Calculated properties

formula  space group  case  functional  remark  result  measured
Cu2ZnGeTe4  I-42m  Pb substituting for Ge, 1 in 4  HSE06 hybrid DFT  -  theoretical max. energy gap near EF 0.212 eV; theoretical electronic gap between occupied and empty levels 0.000 eV  -
KHgC2N2I  Cmcm, No. 63  Al dopant on a Hg site, on 1 of 6 sublattice sites  HSE06 hybrid DFT  -  theoretical max. energy gap near EF 3.247 eV; theoretical electronic gap between occupied and empty levels 0.000 eV  -
Cd2HgZn3S6  Pm  Cl substituting for S (site 4 of 6), 16.7% Cl  HSE06 hybrid DFT  -  theoretical max. energy gap near EF 1.290 eV; theoretical electronic gap between occupied and empty levels 0.000 eV  -
rhombohedral bismuth ferrite  -  -  r2SCAN meta-GGA  -  theoretical max. energy gap near EF 1.939 eV; theoretical electronic gap between occupied and empty levels 1.939 eV  -
Ba4Ta2O9  P6_3/m, No. 176  Hf dopant on a Ta site, on 1 of 4 sublattice sites  HSE06 hybrid DFT  -  theoretical max. energy gap near EF 4.924 eV; total spin moment ms of the cell 1 Bohr magnetons; largest atomic spin magnetic moment 0.412 Bohr magnetons  -
BaRhBiO6  P312, No. 149  neutral interstitial Bi, 27 atoms/cell  SCAN0  doubtful  theoretical max. energy gap near EF 1.700 eV; theoretical electronic gap between occupied and empty levels 1.700 eV  -
Cd6SSe2Te3  Pmm2, No. 25  Sb dopant on a Se site, on 1 of 4 sublattice sites  HSE06 hybrid DFT  -  theoretical max. energy gap near EF 0.498 eV; theoretical electronic gap between occupied and empty levels 0.000 eV; total spin moment ms of the cell 1 Bohr magnetons; largest atomic spin magnetic moment 0.316 Bohr magnetons  -
TiSnSe4  P-3m1  Hf substituting for Sn, 1 in 8  HSE06+D3(BJ)  -  theoretical max. energy gap near EF 0.312 eV; theoretical electronic gap between occupied and empty levels 0.312 eV  -
KCdFCl2  P2_1/m, No. 11  neutral vacancy on the K sublattice, 30 atoms/cell  PBEsol+D3(BJ)  -  theoretical max. energy gap near EF 4.150 eV; theoretical electronic gap between occupied and empty levels 0.000 eV  -
Rb2PdH6  Fm-3m  Sr substituting for Rb, 1 in 8  HSE06 hybrid DFT  -  theoretical max. energy gap near EF 4.012 eV; theoretical electronic gap between occupied and empty levels 0.000 eV  -
ordered Mg0.5Cd0.5S0.5Se0.5  Pm, No. 6  Cl dopant on a S site (next to 3 Cd and 1 Mg), on 1 of 8 sublattice sites  DFT (PBEsol)  -  theoretical max. energy gap near EF 1.390 eV; theoretical electronic gap between occupied and empty levels 0.000 eV  -
ordered In0.5Al0.5P0.5Sb0.5  P3m1, No. 156  -  r2SCAN50  -  theoretical max. energy gap near EF 2.814 eV; theoretical electronic gap between occupied and empty levels 2.814 eV  -
CaB4O7  Pmn21  -  DD-PBE0  -  theoretical max. energy gap near EF 10.29 eV; theoretical electronic gap between occupied and empty levels 10.29 eV  -
Cu4In3AlSe8  P1  Hg substituting for In (site 1 of 3), 1 in 6  HSE06 hybrid DFT  -  theoretical max. energy gap near EF 1.005 eV; theoretical electronic gap between occupied and empty levels 0.000 eV  CuIn0.75Al0.25Se2 (alloy, I-42d): band gap 1.25 eV (film, long-wavelength edge of solar-cell quantum efficiency)
Cu2SiSe3  Cmc2_1, No. 36  Bi dopant on a Si site, on 1 of 6 sublattice sites  r2SCAN+D4  -  theoretical max. energy gap near EF 0.831 eV; theoretical electronic gap between occupied and empty levels 0.000 eV  -
zircon-type scandium vanadate  -  Pb dopant on a Sc site, Pb doping level: 12.5%  DSH  -  theoretical max. energy gap near EF 1.834 eV; theoretical electronic gap between occupied and empty levels 1.810 eV; total spin moment ms of the cell 1 Bohr magnetons; largest atomic spin magnetic moment 0.270 Bohr magnetons  undoped ScVO4 (I41/amd): optical gap 3.49 eV (77 K, lowest band of the luminescence excitation spectrum)